DFT results

KFeCl₄ (potassium iron chloride) [#14] (ferromagnetic (010) sheets with alternating magnetization) was studied in DFT (r2SCAN), where its average volume per atom equals 29 A^3/atom. Experiment gives KFeCl4 (P21) a volume of 29.37 Å³/atom (293 K, diffraction). A 2D sheet of SnNiO₂Cl₂ (+0.75% uniaxial strain along the shortest lattice vector) was studied in revPBE (remark: doubtful), where its work function φ equals 4.9 eV. Pb6SeTe5 [C2/m] (+2.4% biaxial strain in the (100) plane) was studied in GFN1-xTB (tight binding), where its energy relative to the unstrained structure equals 7.751 meV/atom and its ⟨σ∥⟩ (tension positive) equals 1.774 GPa. Within DFT (PBE), SnSi₃C₂Ge₂ [#25] is found to have a calculated E_gap of 0.0 eV. Within DFT (PBE), trigonal NbLiO₃ (under uniaxial strain of +2.4% in the [0001] direction, other dimensions fixed) is found to have a calculated smallest direct gap of 3.550 eV. Experimentally, unstrained NbLiO3 (R3c) has a smallest direct gap of 3.8 eV (single crystal, optical absorption). Ga₂NAs [#8] (+1% equibiaxial strain in (001), other strain components zero) was studied in DFT (PBEsol), where its DOS near EF (about ±0.4 eV) equals 0.085 states/eV per atom, its energy relative to the unstrained structure equals 2.251 meV/atom and its ⟨σ∥⟩ (tension positive) equals 2.205 GPa. intermetallic LiSc [#99] was studied in DFT-LDA (remark: doubtful: it includes the strain energy of another functional's geometry), where its total energy minus that of the P4/nmm configuration in which 17% of pairs are unlike equals 55.34 meV/atom. Within DFT (r2SCAN), BaZrO₃ (barium zirconium oxide) [#140] (-0.5% axial strain in the [001] direction) (remark: doubtful) is found to have an orientationally averaged effective hole mass (harmonic average) of 1.356 m₀.